Simulation summary

Sr2TiBiS6 (space group R-3) by OFR2 -> density of states N(E) averaged over approximately EF ± 0.2 eV 0.575 states/eV per atom
Ag4IrCu3 (space group C2/m) by DFT (r2SCAN) -> density of states N(E) averaged over approximately EF ± 0.2 eV 0.375 states/eV per atom
cubic La2FeScSe6 (space group Fm-3m), P = 2 GPa by DFT (PBEsol) -> density of states N(E) averaged over approximately EF ± 0.2 eV 0.567 states/eV per atom, near-EF spin polarization -81.90 %, highest spin magnetic moment among all atomic sites 0.868 Bohr magnetons
orthorhombic W2MoCo3 (space group Pmm2) by DFT (LDA) -> density of states N(E) averaged over approximately EF ± 0.2 eV 1.149 states/eV per atom
HfRh (space group P4/mmm), on the lattice of TiRh by vdW-DF3-opt2 -> density of states N(E) averaged over approximately EF ± 0.2 eV 0.834 states/eV per atom, mean magnitude of the group velocity on the Fermi surface 5.251 10⁵ m/s
NiAs-type IrSn, biaxial ε∥ = +1.5%, (11-20) plane by revTPSS -> density of states N(E) averaged over approximately EF ± 0.2 eV 0.372 states/eV per atom, mean magnitude of the group velocity on the Fermi surface 8.134 10⁵ m/s, total energy per atom referenced to zero strain 5.472 meV/atom, mean in-plane stress σ∥ (positive = tensile) 2.843 GPa
cubic carbon dioxide (CO2) (space group Fm-3m) by DFT (LDA) -> density of states N(E) averaged over approximately EF ± 0.2 eV 0.584 states/eV per atom, mean magnitude of the group velocity on the Fermi surface 4.242 10⁵ m/s, E − E(Pa-3) 3404 meV/atom
tetragonal SrHg2Ga2 (space group P4/nmm) by DFT (r2SCAN) -> density of states N(E) averaged over approximately EF ± 0.2 eV 0.344 states/eV per atom
AlB2-type MnB2 (space group P6/mmm) by DFT (LDA) (remark: not the ground state) -> density of states N(E) averaged over approximately EF ± 0.2 eV 0.399 states/eV per atom, mean magnitude of the group velocity on the Fermi surface 4.122 10⁵ m/s, near-EF spin polarization -0.88 %, highest spin magnetic moment among all atomic sites 1.850 Bohr magnetons [experiment: ordered moment = 2.6 μB (powder, for Mn, neutron diffraction)]
A15 Cr3Rh (space group Pm-3n), +1% biaxial (001) strain at constant perpendicular cell length by r²SCAN-L -> density of states N(E) averaged over approximately EF ± 0.2 eV 1.696 states/eV per atom, total energy per atom referenced to zero strain 4.442 meV/atom, mean in-plane stress σ∥ (positive = tensile) 5.834 GPa
cubic Cr2Ir (space group Fd-3m) by LDA (VWN) -> density of states N(E) averaged over approximately EF ± 0.2 eV 0.771 states/eV per atom
tetragonal Ca2MgNi4Ga3 (space group P-4m2) by r²SCAN-L -> density of states N(E) averaged over approximately EF ± 0.2 eV 0.653 states/eV per atom